Simulation summary

DFT (PBEsol) predicts that HfVWC2 (#160) has a density of states within about 0.2 eV of the Fermi level of 0.320 states/eV per atom, a Drude plasma energy (mean over directions) of 4.171 eV, a Drude plasma energy (in the basal plane) of 4.157 eV, a Drude plasma energy (along c) of 4.199 eV, a resistivity times mean free path, ρλ (mean over directions) of 15.51 10⁻¹⁶ Ω m² and a resistivity times mean free path, ρλ (in the basal plane) of 15.52 10⁻¹⁶ Ω m².
MACE-MPA-0 (machine-learned potential) predicts that InGa2Al3N6 (#6) (remark: without LO-TO splitting) has a top optical phonon of 746 cm⁻¹.
HSE06@PBE predicts that GeSi2N4 (#9) (-3% biaxial strain in the (001) plane, other dimensions held) has a calculated band gap of 5.23 eV.
DFT (PBE) predicts that Pb2HfTiO6 (#160) has a hole mass (harmonic mean over directions) of 0.610 m_e.
DFT (PBE) gives hexagonal CdS (+1% biaxial strain in the (0001) plane) a calculated band gap of 1.07 eV. Measurements on unstrained CdS (wurtzite, P63mc) find a band gap of 2.53 eV (300 K).
rigid-ion Morse (force field) gives ZnSiO3 (#155) (+2% biaxial strain in the (0001) plane, other dimensions held) an energy relative to the unstrained cell of 10.99 meV/atom and a mean in-plane stress, positive in tension of 9.277 GPa.
DFT (PBEsol) predicts that Ni2Si (#62) has a longest distance from Si to its first shell of neighbours of 2.663 Å.
GW (G0W0 from PBEsol) gives LiH (Fm-3m) (-1% uniaxial strain along [111]) a calculated smallest direct gap of 4.714 eV.
HSE06@PBE predicts that Cs2Pb2Cl3Br3 (#47) has a calculated band gap of 2.10 eV. In the lab, CsPbBr1.5Cl1.5 (alloy, Pnma) shows a band gap of 2.72 eV.
DFT (PBEsol) gives CsPbCl2Br (#123) (-2% uniaxial strain along [100]) a volume of 36.7 Å³ per atom.
rigid-ion Morse (force field) predicts that SnGeSi2O8 (#6) (+1.5% biaxial strain in the (001) plane) has an energy relative to the unstrained cell of 5.729 meV/atom and a mean in-plane stress, positive in tension of 6.326 GPa.
DFT (PBEsol) gives GeSiO4 (#5) (at 4 GPa) a volume of 13.6 Å³ per atom.
DFT (PBEsol) gives ScInO3 (#8) an energy of formation of -2.62 eV per atom.
DFT-LDA predicts that O1-NiO2 has a volume of 8.9 Å³ per atom.
DFT (PBE) gives Nb3TaCo12 (R-3m) (remark: doubtful: it includes the strain energy of another functional's geometry) an energy of formation of -0.12 eV per atom.
DFT (PBE) predicts that ZnGeO3 (#72) (on the lattice of ZnSiO3) has a mean distance to the nearest neighbour of 1.798 Å and a mean distance from the Ge site to its 4 nearest neighbours of 1.757 Å.
DFT-LDA predicts that a sheet of GaAs (remark: doubtful: the gap is so narrow that the bands may be crossed or inverted) has a calculated band gap of 0.11 eV.
LAK gives Sn3GeO4 (Cm) a calculated band gap of 1.81 eV.
DFT (r2SCAN) gives Sr2CdWO6 (#59) an energy of formation of -2.57 eV per atom.
DFT (PBEsol) gives Na2TaNbO6 (R3) (+1% uniaxial strain along [0001]) a mean electron mass of 0.75 electron masses.
DFT (PBE) predicts that Sc3Ga2AlN6 (Cm) (+0.8% biaxial strain in the (100) plane) has a lowest optical phonon at the zone centre (negative if imaginary) of 110.7 cm⁻¹, a mean electronic relative permittivity of 6.376 and a long-wavelength refractive index (mean over directions) of 2.525.
PET-OMAD-S+D3(BJ) (machine-learned potential) predicts that Al6P4SbAs (#8) has an energy of formation of -0.39 eV per atom.
DFT-LDA predicts that dyscrasite (Ag3Sb) (#25) has a density of states within about 0.2 eV of the Fermi level of 0.272 states/eV per atom and a mean Fermi velocity of 9.800 10⁵ m/s.
PET-OMat-S (machine-learned potential) gives Sr2TiSnO6 (#225) a volume of 13.1 Å³ per atom.